{"compound": "TiAg", "space_group": "#166", "method": "r2SCAN meta-GGA", "volume [Å³/atom]": 17.0, "experimental value": "TiAg (P4/mmm): volume = 17.17 Å³/atom (diffraction)"}
{"compound": "Cd3Hg2Se2Te3", "space_group": "#8", "system": "under biaxial strain of +1.6% in the (001) plane", "method": "DFT (PBEsol)", "remark": "doubtful: it relaxed to a cell whose proportions differ from the given one's by over 8%", "volume [Å³/atom]": 32.6}